formula  symmetry  method  remark  result  experiment
Ir3Pd  Pm-3m  LDA  -  C44 200.1 GPa; Poisson's ratio (Hill) 0.307; polycrystalline P-wave velocity 5.290 km s⁻¹; isotropic aggregate V$_S$ 2.790 km s⁻¹; θ$_D$ from elastic constants 386.2 K  -
TaW3CN3  P3m1  PET-OMat-S (machine-learned potential)  -  C44 115.7 GPa; Poisson's ratio (Hill) 0.297; polycrystalline P-wave velocity 6.056 km s⁻¹; isotropic aggregate V$_S$ 3.252 km s⁻¹; θ$_D$ from elastic constants 492.0 K  -
antimony trisulfide  No. 164  PET-OMat-S+D3(BJ) (machine-learned potential)  -  C44 14.13 GPa; Poisson's ratio (Hill) 0.314  -
wurtzite InAs  P63mc  PBE+D3  doubtful  C44 19.87 GPa; Poisson's ratio (Hill) 0.308; theoretical Vickers hardness (H$_v$, empirical model) 3.535 GPa; polycrystalline P-wave velocity 3.918 km s⁻¹; isotropic aggregate V$_S$ 2.065 km s⁻¹; θ$_D$ from elastic constants 224.5 K  InAs (F-43m): Poisson's ratio 0.282 (isotropic average of measured elastic constants), longitudinal speed of sound 4.35 km/s, transverse speed of sound 2.35 km/s, Debye temperature 249 K (bulk value); InAs (zincblende, F-43m): Knoop hardness 374 kgf/mm² (300 K)
wurtzite boron phosphide  -  CHGNet 0.3.0 (machine-learned potential)  -  C44 18.67 GPa; Poisson's ratio (Hill) 0.415; theoretical Vickers hardness (H$_v$, empirical model) 4.122 GPa; polycrystalline P-wave velocity 7.960 km s⁻¹; isotropic aggregate V$_S$ 3.033 km s⁻¹; θ$_D$ from elastic constants 451.3 K  BP (F-43m): Poisson's ratio 0.19, nanoindentation hardness 26 GPa (polycrystal, load 0.5 N, Berkovich nanoindentation), Debye temperature 985 K
B2Te5  I4/m  PET-OMAD-S (machine-learned potential)  -  C44 19.65 GPa; Poisson's ratio (Hill) 0.147; polycrystalline P-wave velocity 3.292 km s⁻¹; isotropic aggregate V$_S$ 2.117 km s⁻¹; θ$_D$ from elastic constants 235.3 K  -
TiSiC2  P63mc  PET-OMat-S (machine-learned potential)  -  C44 57.64 GPa  -
Al1 In1 Pt1  No. 216  GGA-PBEsol  -  C44 28.74 GPa; Poisson's ratio (Hill) 0.392; polycrystalline P-wave velocity 4.115 km s⁻¹; isotropic aggregate V$_S$ 1.736 km s⁻¹; θ$_D$ from elastic constants 217.3 K  -
Al3 In3 N2 P4  No. 156  MACE-MPA-0 (machine-learned potential)  -  C44 30.73 GPa  -
B1 lutetium monosulfide  -  GGA-PBE  -  C44 18.27 GPa; Poisson's ratio (Hill) 0.319; polycrystalline P-wave velocity 4.259 km s⁻¹; isotropic aggregate V$_S$ 2.197 km s⁻¹; θ$_D$ from elastic constants 272.0 K  -
Au2PdIn  P4/mmm  PET-MAD-S 1.6 (machine-learned potential)  -  C44 22.76 GPa; Poisson's ratio (Hill) 0.414; polycrystalline P-wave velocity 3.162 km s⁻¹; isotropic aggregate V$_S$ 1.212 km s⁻¹; θ$_D$ from elastic constants 157.5 K  -
C4 In4 Th1  No. 87  PET-OMat-S (machine-learned potential)  -  C44 17.87 GPa; Poisson's ratio (Hill) 0.336; polycrystalline P-wave velocity 4.478 km s⁻¹; isotropic aggregate V$_S$ 2.228 km s⁻¹; θ$_D$ from elastic constants 291.5 K  -
In6MoO12  R-3  CHGNet 0.3.0 (machine-learned potential)  -  C44 49.80 GPa; Poisson's ratio (Hill) 0.369; polycrystalline P-wave velocity 5.256 km s⁻¹; isotropic aggregate V$_S$ 2.397 km s⁻¹; θ$_D$ from elastic constants 344.3 K  -
magnesium germanium nitride  No. 160  PET-OMAD-S (machine-learned potential)  -  C44 52.32 GPa  -
Ir3 Si1  No. 221  GGA-PBE  -  C44 168.3 GPa; Poisson's ratio (Hill) 0.305; polycrystalline P-wave velocity 5.184 km s⁻¹; isotropic aggregate V$_S$ 2.743 km s⁻¹; θ$_D$ from elastic constants 378.3 K  -
Ge1 S1 Se1  No. 156  LDA  -  C44 13.02 GPa  -
As1 Cd2 Mg1 P1  No. 156  LDA  -  C44 26.18 GPa  -
Al3 Rh1  No. 221  GGA-PBEsol  -  C44 49.92 GPa; Poisson's ratio (Hill) 0.345; polycrystalline P-wave velocity 6.312 km s⁻¹; isotropic aggregate V$_S$ 3.067 km s⁻¹; θ$_D$ from elastic constants 422.8 K  -
Al1 As5 B4  No. 160  PET-MAD-S 1.6 (machine-learned potential)  -  C44 77.83 GPa  -
Mn6Mg2CN  P4/mmm  PET-OMat-S (machine-learned potential)  -  C44 59.90 GPa; Poisson's ratio (Hill) 0.242; polycrystalline P-wave velocity 5.563 km s⁻¹; isotropic aggregate V$_S$ 3.246 km s⁻¹; θ$_D$ from elastic constants 472.4 K  -
Ag3 Co1 Cu2 Sn6  No. 164  MACE-MPA-0 (machine-learned potential)  -  C44 27.30 GPa  -
Pb2 S2 Ti3  No. 166  SevenNet-0 (machine-learned potential)  -  C44 26.82 GPa; Poisson's ratio (Hill) 0.320; polycrystalline P-wave velocity 3.859 km s⁻¹; isotropic aggregate V$_S$ 1.984 km s⁻¹; θ$_D$ from elastic constants 241.8 K  -
rorisite (CaFCl)  P4/nmm  PET-OMat-S (machine-learned potential)  -  C44 27.81 GPa; Poisson's ratio (Hill) 0.292; polycrystalline P-wave velocity 5.219 km s⁻¹; isotropic aggregate V$_S$ 2.827 km s⁻¹; θ$_D$ from elastic constants 360.6 K  -
Bi1 Ga2 In1 P2  No. 156  PET-OMAD-S (machine-learned potential)  -  C44 22.73 GPa  -